First-principles data

We ran DFT-LDA on TaNb₅S₆ (space group P3̄1m, No. 162) (under biaxial strain of +1% in the (0001) plane) and found that its volume is 15 Å³ per atom.

When SrCaZrPbO6 (space group R3) (+0.8% uniaxial strain along [1-100]) is calculated with GGA-PBEsol, the volume is 14 Å³ per atom.

We ran GGA-PBEsol on NiCuAs (space group F4̄3m, No. 216) and found that its volume is 14 Å³ per atom.

We ran r2SCAN+D3(BJ) on CaPdF6 (space group Fm-3m) and found that its volume is 18 Å³ per atom. In experiments on CaPdF6 (R-3), the volume is 14.18 Å³/atom (diffraction).

When Ce₂N₂Se (space group P3̄m1, No. 164) (under biaxial strain of -3% in the (0001) plane) is calculated with HSE, the volume is 18 Å³ per atom.

When Ba2SeF2 (space group I4/mmm) is calculated with GGA-PBEsol, the volume is 23 Å³ per atom.

We ran r²SCAN on Hf₂V₃Cu (space group R3̄m, No. 166) and found that its volume is 16 Å³ per atom.

When Sr2RuGa (space group R3m) (+1.5% biaxial strain in the (0001) plane) is calculated with PET-MAD-S 1.6 (machine-learned potential), the volume is 33 Å³ per atom.

When Y6P3TeS2 (space group C2/m) is calculated with r²SCAN, the volume is 23 Å³ per atom.

We ran r²SCAN on Sc₄Au₃In (space group R3̄m, No. 166) (under biaxial strain of -2% in the (101̄0) plane) and found that its volume is 20 Å³ per atom.

We ran r²SCAN on Mg4IrAuIn2 (space group P-6m2) and found that its volume is 20 Å³ per atom.

When Rh₃NiGa₂ (space group Cmmm, No. 65) is calculated with r²SCAN, the volume is 13 Å³ per atom.

We ran r²SCAN on HfTaIr2 (space group Pm) and found that its volume is 17 Å³ per atom.

We ran MACE-MPA-0 (machine-learned potential) on Mg₂CdZn₃S₆ (space group P3m1, No. 156) and found that its volume is 18 Å³ per atom.

When NiAs-type MgSe (under biaxial strain of +1.5% in the (0001) plane) is calculated with PET-OMAD-S+D3(BJ) (machine-learned potential), the volume is 20 Å³ per atom.

We ran MACE-MPA-0+D3(BJ) (machine-learned potential) on MgHgZn2S4 (space group P3m1) and found that its volume is 22 Å³ per atom.

We ran HSE06+D3 on BeSe (space group P4/nmm, No. 129) (uniaxial strain ε = +1% along [100]) and found that its volume is 19 Å³ per atom.

When Ba₂SrAs₂ (space group P3̄m1, No. 164) is calculated with DFT-LDA, the volume is 34 Å³ per atom.

When ordered V₃Mo₀.₅W₁.₅ (space group Amm2, No. 38) is calculated with GGA-PBEsol, the volume is 14 Å³ per atom.

We ran HSE on CaYPt₄Zn₂ (space group P6̄m2, No. 187) and found that its volume is 19 Å³ per atom.

When ScPdIn (space group Cmcm, No. 63) is calculated with DFT-LDA, the volume is 18 Å³ per atom.

We ran optB86b-vdW on SrCu₂O₂ (space group I4₁/amd, No. 141) (uniaxial strain ε = -1% along [001]) and found that its volume is 15 Å³ per atom.

We ran r²SCAN on La3Sc2P4As (space group Immm) and found that its volume is 25 Å³ per atom.

When V2Rh3 (space group Immm) (at 16 GPa) is calculated with GGA-PBEsol, the volume is 13 Å³ per atom.